- antifluorite Be2B (Fm-3m), (111) surface, 10.6 Å film: PBEsol+D3(BJ) (remark: doubtful: it includes the strain energy of another functional's geometry) surface energy per unit area 2.51 J m⁻²
- Mg₂PBr(112̄0) slab (R3m), 12.7 Å thick film: DFT-PBE surface energy per unit area 0.34 J m⁻²
- ZrGeO4 (F222), P substituting for O (5-fold site), under +1.5% of biaxial strain in the (110) plane (on the ordered crystal's own axes), 12.5% P: DFT-PBE computed largest E_g near the Fermi energy 0.594 eV, computed HOMO-LUMO energy gap ΔE_HL 0.000 eV
- Zr4H7O (P-43m), Sc substituting for Zr, 1 in 8: DFT-PBE energy of substitution -0.66 eV
- Cs₂FI (P4/mbm): DFT-HSE06 computed energy gap 4.11 eV
- ordered Mg₀.₅Zn₀.₅Te (P3m1): DFT-PBEsol computed energy gap 1.26 eV
- GaAlNAs(112̄0) slab (P3m1), 3.6 Å thick film: PW91 ionization potential 5.38 eV
- TiWGe₂Si₂ (F222), substitutional vanadium impurity at the Ti site, 25% V doping: DFT-PBEsol a-axis lattice constant 4.708 Å, b-axis length 8.360 Å, lattice parameter c 8.665 Å, avg. dopant–NN distance (14 neighbors) 2.835 Å, ΔV_atom/V_atom -0.811 %
- Ta₂NbC₃(101̄0) slab (P3̄m1), 8.2 Å thick film: DFT-PBEsol density of electronic states g(E) within roughly 0.2 eV on either side of the Fermi level 0.368 states/eV per atom
- TiMoAl₆ (C2/m), substitutional Zn impurity at the Al site (next to 8 Al, 3 Mo and 1 Ti), on 1 of 18 sublattice sites: MS2 (remark: doubtful: it includes the strain energy of another functional's geometry) energy of substitution 0.19 eV
- ordered W₀.₅Mo₀.₅Te₂ (Pmma): rev-vdW-DF2 a-axis lattice constant 14.09 Å, b-axis length 3.536 Å, lattice parameter c 6.125 Å, volumetric mass density 8.604 g cm⁻³, mean nearest-neighbor separation 2.733 Å, average spacing between adjacent layers 7.042 Å
- NiCuAl(112̄0) slab (P3m1), 4.0 Å thick film: DFT-PBEsol surface energy per unit area 1.83 J m⁻²
- CoNiSi₂(110) slab (P4/mmm), 11.8 Å thick film: DFT-PBE vacuum work function 4.76 eV
- TaInSe₂ (P3m1): DFT-PBE density of electronic states g(E) within roughly 0.4 eV on either side of the Fermi level 0.407 states/eV per atom
- ordered Mg₀.₅Zn₀.₅O(112̄0) slab (P3m1), 6.5 Å thick film: DFT-r2SCAN ionization potential 5.94 eV
- Ni₃Al₄ (C2/m): DFT-PBEsol mean atomic volume 14.0 Å³/atom
- copper aluminium ditelluride (R3̄m), neutral interstitial H, relative to the pure elements, supercell of 28 atoms: DFT-PBEsol ΔE_f 0.73 eV
- nickel: DFT-PBE density of electronic states g(E) within roughly 0.2 eV on either side of the Fermi level 1.544 states/eV per atom, average Fermi velocity 3.046 10⁵ m/s, spin polarization around the Fermi energy -78.61 %, largest single-site spin moment (m_max) 0.668 μB [experimental value: ordered moment 0.6 μB (for Ni, reduced to saturation at 0 K)]
- beta-NaFeO2-type magnesium silicon nitride, substitutional O impurity at the N site (site 1 of 2), 6.25% O doping: DFT-PBE a-axis lattice constant 5.332 Å, b-axis length 6.526 Å, lattice parameter c 5.058 Å, avg. dopant–NN distance (2 neighbors) 1.826 Å, ΔV_atom/V_atom 1.533 %
- MgMnO₂ (C2/m), substitutional Cr impurity at the Mn site, on 1 of 8 sublattice sites: DFT-PBEsol computed largest E_g near the Fermi energy 0.754 eV, computed HOMO-LUMO energy gap ΔE_HL 0.000 eV
- NaBi(110) slab (P4/mmm), 4.8 Å thick film: DFT-PBE computed energy gap 0.00 eV [experimental value: bulk NaBi (P4/mmm): band gap 0 eV (a metal, no gap)]
- CdI2-type vanadium(IV) telluride: r2SCAN+rVV10 magnetization M 0.42 μ_B/atom
- MgCd₂HgSe₄ (Cm): DFT-PBEsol (remark: without LO-TO splitting) highest-frequency Γ mode without LO–TO splitting 280 cm^-1
- strontium nitride fluoride, (112̄0) surface slab, ~8 Å slab cut parallel to the {110} planes of the cubic parent structure: PBE+D3(BJ) ionization potential 2.21 eV